Calculations on NaB3O5 (sodium triborate) (P2_1/c, No. 14) with r2SCAN+D3 yield a formation energy of -2.6 eV per atom. As measured, NaB3O5 (P21/c) has a formation enthalpy of -2299.1 kJ/mol (monoclinic, 298 K).
Calculations on Pd2Ga (Pnma, No. 62) with B3LYP yield a formation energy of -0.7 eV per atom. Experimentally, it has a formation enthalpy of -0.667 eV per atom (give or take 0.021, by high-temperature direct synthesis calorimetry).
With HSEsol, we obtain for BaCoF4 (Cmc2_1, No. 36) a formation energy of -3.3 eV per atom.
Calculations on gamma-tin nitride with DFT (PBEsol) yield a formation energy of 0.1 eV per atom.